How well do first-principles methods describe BaSe3 (P-421m)?

Band gap
- lab: 1.6 eV (powder, optical absorption edge)
- calculated, HLE16: 1.51 eV
- calculated, r2SCAN+rVV10: 1.32 eV
- calculated, GW (G₀W₀@PBE): 1.89 eV
- calculated, DD-r2SCANH with spin-orbit coupling: 2.07 eV
- calculated, HSE06@PBE: 1.83 eV
- calculated, r²SCAN: 1.33 eV
- calculated, mBJ: 1.63 eV
- calculated, GW (G₀W₀@HSE06): 2.48 eV
- calculated, LDA: 0.86 eV
- calculated, PBE0: 2.53 eV
- calculated, HSE: 1.91 eV
- calculated, mTASK: 1.92 eV
- calculated, GW (G₀W₀@r2SCAN): 2.28 eV
- calculated, GGA-PBE: 0.98 eV

Lattice thermal conductivity at 300 K
- lab: 1.07 W/(m K) (thermal conductivity, polycrystal, 295 K, total thermal conductivity of a semiconductor)
- calculated, PET-OMat-S (machine-learned potential): 0.576 W/(m K)
- calculated, PET-MAD-S 1.6 (machine-learned potential): 0.883 W/(m K)
- calculated, Boltzmann equation in PBEsol: 1.12 W/(m K)
- calculated, PET-OMat-S+D3(BJ) (machine-learned potential): 0.975 W/(m K)
- calculated, Boltzmann equation in r2SCAN+rVV10: 1.32 W/(m K)
- calculated, Boltzmann equation in r2SCAN: 1.02 W/(m K)
- calculated, r2SCAN+rVV10: 1.3 W/(m K)
- calculated, GGA-PBEsol: 1.142 W/(m K)
- calculated, r²SCAN: 1.024 W/(m K)
- calculated, Boltzmann equation in the hybrid HSE06, by the Boltzmann equation in HSE06: 0.87 W/(m K)

Lattice constant a
- lab: 7.287 Å (single crystal, single-crystal X-ray diffraction)
- calculated, r²SCAN: 7.356 Å
- calculated, GGA-PBEsol: 7.219 Å

Density
- lab: 5.52 g/cm³ (BaS3 type, X-ray powder diffraction)
- calculated, r²SCAN: 5.36 g/cm³
- calculated, GGA-PBEsol: 5.766 g/cm³
- calculated, GGA-PBE: 5.33 g/cm³
- calculated, HSE: 5.38 g/cm³
- calculated, vdW-DF-cx: 5.72 g/cm³
- calculated, r2SCAN+rVV10: 5.51 g/cm³

Volume
- lab: 28.15 Å³/atom (diffraction)
- calculated, vdW-DF-cx: 27.17 Å³/atom
- calculated, LDA: 26.01 Å³/atom
- calculated, PET-OMat-S+D3(BJ) (machine-learned potential): 28 Å³/atom
- calculated, PET-OMAD-S (machine-learned potential): 27.12 Å³/atom
- calculated, HISS: 28.61 Å³/atom
- calculated, WC: 27.11 Å³/atom
- calculated, PET-MAD-S 1.6 (machine-learned potential): 28.79 Å³/atom
- calculated, optB86b-vdW: 27.76 Å³/atom
- calculated, GGA-PBE: 29.16 Å³/atom
- calculated, r2SCAN+rVV10: 28.17 Å³/atom
- calculated, AM05: 27.56 Å³/atom
- calculated, GGA-PBEsol: 26.92 Å³/atom
- calculated, r²SCAN: 28.97 Å³/atom
- calculated, HSE: 28.81 Å³/atom

Lattice constant c
- lab: 4.25 Å (BaS3 type, X-ray powder diffraction)
- lab: 4.252 Å (single crystal, single-crystal X-ray diffraction)
- calculated, GGA-PBEsol: 4.134 Å
- calculated, r²SCAN: 4.282 Å